Computed values

r²SCAN gives a substitutional S impurity at the Se site (S(Se)) (site 1 of 2) in monoclinic Tl2Hg3Se4 [C2/c, No. 15] (substitution level 1/16) a calculated max. energy gap near E_F of 1.488 eV and a calculated E_gap (HOMO-LUMO) of 1.488 eV. Measurements on undoped Tl2Hg3Se4 (C2/c) find an optical gap of 1.57 eV (at an unstated temperature).